Crystal  Symmetry  System  measured  Theory  Remark  Result
AlHg2KTe4  I-42m  -  -  r2SCAN+rVV10  -  volume 33.7 Å³/atom
MoO3  P63  -  MoO3 (orthorhombic alpha-MoO3, Pnma): smallest direct gap 3.2 eV (nanostructure, diffuse reflectance spectroscopy)  HSE  -  theoretical least direct gap 3.40 eV
Mg3Sc  Pm-3m  -  -  r²SCAN  -  magnetic moment 0.00 μB/atom
Li6O4Zn(110) slab  Cmcm  against: InP  -  HSE06, as a correction to r2SCAN  from the mean of two faces 0.7 eV apart  ionisation energy by HSE06 5.13 eV; electron affinity by HSE06 0.09 eV
RbKLi2O2  Pcca  -  -  r2SCAN+rVV10  -  density 3.13 g/cm³; energy above competing phases 4 meV/atom; cohesive energy 3.37 eV/atom
LiN2ScSr  P21/c  -  -  r²SCAN  -  magnetic moment 0.00 μB/atom
Ag4Bi3Cr15MnO56Sr  P1  -  -  r²SCAN  -  density 4.06 g/cm³; energy above competing phases 23 meV/atom; cohesive energy 4.56 eV/atom
Ba6OSi2  P21/c  -  -  HSE  -  theoretical band gap 0.33 eV